[r²SCAN] tetragonal Sr2Ir4AlGe3 (P-4m2), neutral germanium-site vacancy (4-fold site), 30 atoms per supercell: density of states within about 0.4 eV of the Fermi level = 0.372 states/eV per atom
[PBEsol] monoclinic Sr3Au4Al2 (C2/m) (remark: without LO-TO splitting): highest zone-center phonon = 266 cm-1
[rMS-RPBEl] Mg7In2Ga2 (C2/m), (100) surface, 6.8 Å film (remark: doubtful: it includes the strain energy of another functional's geometry): surface energy = 0.69 J/m2
[PET-MAD-S 1.6 (machine-learned potential)] cubic HfS2 (hafnium disulphide) (Fd-3m), (001) facet, 12.8 Å thick layer: surface energy = 0.64 J/m2
[OFR2] Au8Ag3In2 (Cmmm): density of states within about 0.4 eV of the Fermi level = 0.306 states/eV per atom
[HISS+SOC] orthorhombic SrMg2O3 (Immm), (010) facet, 4.1 Å thick layer: theoretical band gap = 5.07 eV
[sX-LDA] BeCN2, (100) thin film, slab thickness of about 9 Å, surface indexed in the ordered cell: theoretical band gap = 4.89 eV
[PBEsol] tetragonal Y2Sc2Cu4O4TeSe3 (I4mm) (remark: doubtful): hole mass (harmonic mean over directions) = 0.464 m_e
[PBEsol] monoclinic Ti3Ni2Si4 (C2/m), iron substituting for nickel, on 1 of 8 sublattice sites: density of states within about 0.4 eV of the Fermi level = 0.568 states/eV per atom
[PBEsol] tetragonal HfZr2TiN4 (P4mm), tungsten substituting for zirconium (site 1 of 2), on 1 of 8 sublattice sites: substitution energy = 3.47 eV
[PET-OMat-S (machine-learned potential)] monoclinic Cu2Al2Se3Te (C2): bulk modulus = 59 GPa
[HSE06] hexagonal Hf3Ir3GaGe2 (P-62m), (10-10) facet, 22.5 Å thick layer: work function = 4.14 eV
[r2SCAN+D3(BJ)+SOC] HgBi2 (P-3m1), (10-10) surface, 3.9 Å film: density of states within about 0.2 eV of the Fermi level = 0.431 states/eV per atom
[HSE06] orthorhombic Rb2Cu2STe (Amm2): lattice constant a = 5.202 Å, lattice constant b = 5.313 Å, lattice constant c = 15.41 Å
[rMS-RPBEl] tetragonal Hf5Ru4Zn (P4/mmm), (101) facet, 12.6 Å thick layer (remark: doubtful: it includes the strain energy of another functional's geometry): surface energy = 2.72 J/m2
[sX-LDA] rhombohedral ScGaN2 (R-3m), (10-10) facet, 5.4 Å thick layer: electron affinity = 2.58 eV
[r2SCAN+rVV10] rhombohedral LaAlO3 (R-3c), Pb substituting for Al, 25% Pb: net spin moment of the cell = 1 μB, largest spin moment on one atom = 0.279 μB
[r²SCAN] tetragonal AGS, palladium substituting for silver, Pd doping level: 12.5%: theoretical widest gap near the Fermi level = 0.534 eV, theoretical gap between filled and empty levels = 0.534 eV [measured: undoped AgGaS2 (I-42d): band gap 2.58 eV]
[r2SCAN+rVV10] orthorhombic CaAg2Ga (Pnma) (remark: doubtful: it includes the strain energy of another functional's geometry): formation energy = -0.32 eV/atom
[GAM] monoclinic HfZr3O8 (Cm): theoretical widest gap near the Fermi level = 4.017 eV, theoretical gap between filled and empty levels = 4.017 eV
[BLYP] rhombohedral Au2CuZn4 (R-3m), (0001) facet, 13.6 Å thick layer: work function = 3.86 eV
[PBEsol] cubic IrAsTe (P2_13), (001) facet, 12.3 Å thick layer: ionization potential = 4.91 eV
[PBEsol] Zr3TiWSi3 (P-6c2), Sc substituting for Ti, 1 in 4: density of states within about 0.4 eV of the Fermi level = 0.605 states/eV per atom
[HSE12] HfTaVC2 (R3m): density of states within about 0.4 eV of the Fermi level = 0.331 states/eV per atom